DFT results

1. B20 CrGe [P213], uniaxially strained by -1.5% along [111]: rev-vdW-DF2 magnetic moment 0.3 μB/atom
2. CrF6Ni [R-3]: SevenNet-0 (machine-learned potential) volume 13 Å³/atom
3. ClInTe [C2/m]: SCAN (remark: doubtful: the cells may differ in a second way, such as a distortion that only some of them made, so their differences needn't come from the stated change) hole mass (harmonic mean over directions) 0.801 m_e
4. AlGa5N3P3 [Cm]: DFT-LDA (remark: doubtful: it includes the strain energy of another functional's geometry) formation energy -0.6 eV/atom
5. NiSe2 [P-3m1]: r2SCAN+rVV10 volume 18 Å³/atom [lab value: NiSe2 (Pa-3): volume 17.67 Å³/atom (diffraction)]
6. AlAsO4 [C2221], (001) plane strained biaxially by -2%: HSE06 hybrid DFT volume 16 Å³/atom [lab value: unstrained AlAsO4 (P3121): volume 13.63 Å³/atom (293 K, diffraction)]
7. Cd3Ga3Ge2Pt [P-62m], under an applied pressure of 6 GPa: CHGNet 0.3.0 (machine-learned potential) volume 18 Å³/atom
8. SZn [P63/mmc]: r2SCAN meta-GGA density 4.930 g/cm³, mean distance to the nearest neighbour 2.541 Å, lattice constant a 3.592 Å, lattice constant c 5.875 Å, shortest distance from Zn to another atom 2.541 Å [lab value: SZn (hexagonal, P63mc): density 4.09 g/cm³]
9. Ag2EuGa2 [I4/mmm]: DFT (PBEsol) volume 20 Å³/atom
10. MoCr4Mg [F-43m]: PBEsol+DMFT largest lasting moment of a d shell in the paramagnet 0.141 μB, largest instantaneous moment of a d shell 1.988 μB, mass enhancement of the quasiparticles 1.257
11. MgMoZr2 [P4/mmm], uniaxially strained by +1.5% along [001]: SOGGA11 (remark: doubtful: it relaxed to a cell whose proportions differ from the given one's by over 8%) density of states within about 0.2 eV of the Fermi level 1.047 states/eV per atom, mean Fermi velocity 2.632 10⁵ m/s, energy relative to the unstrained cell 0.207 meV/atom, uniaxial stress, positive in tension 0.247 GPa
12. AsAuF6 [Fm-3m]: RPA@r2SCAN formation energy -1.7 eV/atom
13. AuMg4PtRh2 [R-3m]: HSE06 hybrid DFT (remark: doubtful: it includes the strain energy of another functional's geometry) formation energy -0.8 eV/atom
14. ClErLa2O4 [P4/mmm]: SOGGA (remark: not the ground state) magnetic moment 0.4 μB/atom
15. BaF6Re [R-3m]: DFT (PBEsol) magnetic moment 0.4 μB/atom
16. Br2H2Hf2SeTe [Pm]: DD-RSH-CAM onset of strong absorption (10 per μm) 2.889 eV, reflectance at 589 nm 24.64 %, refractive index at 589 nm 2.971, extinction coefficient at 589 nm 0.000, refractive index at 193 nm 2.266, extinction coefficient at 193 nm 2.036
17. U3O8 [Cmmm], +2.25% biaxial strain in the (010) plane, other dimensions held: PBEsol+U magnetic moment 0.2 μB/atom
18. Ag4SSe3Te4Y4 [Pm]: MN12-SX theoretical band gap 2.4 eV
19. TaV4Zr [Cm]: DFT (PBEsol) volume 15 Å³/atom
20. Co2Fe2Ga2NiPt [P-4m2]: SevenNet-l3i5 (machine-learned potential) formation energy -0.3 eV/atom
21. TaW7 [C2/m]: DFT (PBEsol) density of states within about 0.2 eV of the Fermi level 0.390 states/eV per atom
22. CoH5Sr2 [I4mm]: PBE0 theoretical smallest direct gap 1.777 eV
23. AgCo8 [I4/mmm]: PET-OMat-S (machine-learned potential) volume 12 Å³/atom
24. O3SnSr [Imma], uniaxially strained by +2.4% along [010]: evGW0@r2SCAN theoretical band gap 3.8 eV [lab value: unstrained O3SnSr (Pnma): band gap 4.1 eV]
25. LiCoC4O4 [P-43m], at 2 GPa: PET-OMat-S (machine-learned potential) volume 17 Å³/atom
26. BiCsCuTl [R3m]: DFT (PBEsol) lowest optical phonon at the zone centre (negative if imaginary) 47.53 cm⁻¹
27. ScTe4Tl2Y [P2/m]: PET-OMAD-S (machine-learned potential) (remark: without LO-TO splitting) highest zone-center phonon 206 cm-1
28. AlH3 [R-3c], at 5 GPa: HSE06@PBE theoretical band gap 3.9 eV [lab value: AlH3 (R-3c) at ambient pressure: optical gap 3.72 eV (powder, UV-vis diffuse reflectance absorption edge)]
29. Mo2NbSe2Te4 [P3m1]: r2SCAN+rVV10 lattice constant a 3.513 Å, lattice constant c 21.20 Å, density 6.986 g/cm³, mean distance to the nearest neighbour 2.681 Å
30. BPt6Sc2 [Fm-3m]: OFR2 volume 15 Å³/atom
31. PSnTe3 [Pm], Pm ordered phase, 67% dissimilar pairs: r2SCAN meta-GGA volume 31 Å³/atom
32. CdKLiS2 [C2/m]: HSE06 hybrid DFT mean distance from the S site to its first shell of neighbours 2.515 Å